compound; symmetry; case; method; remark; result; expt.
B2 CuPd; Pm-3m; -; r2SCAN meta-GGA; -; "electron-phonon coupling parameter 0.097; average distance an electron travels between collisions at room temperature 34.83 nm"; -
L12 Pt3Lu; -; -; DFT (PBEsol); -; "electron-phonon coupling parameter 0.278; average distance an electron travels between collisions at room temperature 10.43 nm"; -
fluorite-type LaH2; Fm-3m; -; r2SCAN meta-GGA; -; "electron-phonon coupling parameter 0.260; average distance an electron travels between collisions at room temperature 8.103 nm"; -
LiPt2; Fd-3m; -; DFT (PBEsol); -; "electron-phonon coupling parameter 0.395; average distance an electron travels between collisions at room temperature 8.357 nm"; -
fluorite-type CoSi2; Fm-3m; -; r2SCAN meta-GGA; -; "electron-phonon coupling parameter 0.385; average distance an electron travels between collisions at room temperature 11.14 nm"; -
α-Pt2Si; -; uniaxial [100] strain of +2.25%; DFT (PBEsol); -; "electron-phonon coupling parameter 0.280; average distance an electron travels between collisions at room temperature 34.66 nm"; -
Al; -; uniaxial [110] strain of -0.5%; r2SCAN meta-GGA; -; "electron-phonon coupling parameter 0.368; average distance an electron travels between collisions at room temperature 27.64 nm"; unstrained Al (fcc, Fm-3m): electron–phonon coupling constant 0.42 (proximity tunnelling spectroscopy)
Ag; -; under 10 GPa pressure; r2SCAN meta-GGA; -; "electron-phonon coupling parameter 0.106; average distance an electron travels between collisions at room temperature 64.40 nm"; Ag (Fm-3m) at ambient pressure: electron–phonon coupling constant 0.11 (tunnelling)
L12 LaPd3; Pm-3m; -; DFT (PBEsol); -; "electron-phonon coupling parameter 0.118; average distance an electron travels between collisions at room temperature 26.48 nm"; -
WC-type NbN; -; uniaxial [11-20] strain of -1%; DFT (PBEsol); doubtful; "electron-phonon coupling parameter 0.100; average distance an electron travels between collisions at room temperature 22.20 nm"; unstrained NbN (phase not stated): electron–phonon coupling constant 0.95 (femtosecond pump-probe reflectivity)
Li2AlZn; F-43m; 1/1 superlattice; DFT (PBEsol); -; "electron-phonon coupling parameter 0.302; average distance an electron travels between collisions at room temperature 18.32 nm"; -
B1 HfN; -; under 20 GPa pressure; r2SCAN meta-GGA; -; "electron-phonon coupling parameter 0.810; average distance an electron travels between collisions at room temperature 5.721 nm"; -
Ta2VN3; P-62m; -; r2SCAN meta-GGA; doubtful; electron-phonon coupling parameter 0.166; -
CsCl-type CaPd; Pm-3m; -; DFT (PBEsol); -; "electron-phonon coupling parameter 0.142; average distance an electron travels between collisions at room temperature 21.37 nm"; -
AuIn2; Fm-3m; under 8 GPa pressure; r2SCAN meta-GGA; -; "electron-phonon coupling parameter 0.288; average distance an electron travels between collisions at room temperature 23.14 nm"; -
TiMo3; P4/mmm; -; DFT (PBEsol); doubtful: the k-mesh, or the interpolation on it, may be too coarse; electron-phonon coupling parameter 0.372; -
NaCl-type ScS; -; [110] axis strained by +2.25%, remaining dimensions unchanged; DFT (PBEsol); -; "electron-phonon coupling parameter 0.932; average distance an electron travels between collisions at room temperature 2.593 nm"; unstrained ScS (rocksalt, Fm-3m): electron–phonon coupling constant 0.61 (ceramic, by McMillan's formula, specific heat with McMillan formula)
B2 RuGa; Pm-3m; at 4.5 GPa; r2SCAN meta-GGA; -; "electron-phonon coupling parameter 0.419; average distance an electron travels between collisions at room temperature 6.591 nm"; -
Mo; -; shear strain of +1.5% between the [110] and [001] directions; DFT (PBEsol); -; "electron-phonon coupling parameter 0.430; average distance an electron travels between collisions at room temperature 12.68 nm"; Mo (bcc, Im-3m): electron–phonon coupling constant 0.41 (by McMillan's formula, Coulomb pseudopotential taken as 0.13)
Ni3InN; Pm-3m; -; r2SCAN meta-GGA; -; "electron-phonon coupling parameter 0.252; average distance an electron travels between collisions at room temperature 11.04 nm"; -
rock-salt YAs; Fm-3m; -; DFT (PBEsol); -; "electron-phonon coupling parameter 0.109; average distance an electron travels between collisions at room temperature 28.93 nm"; -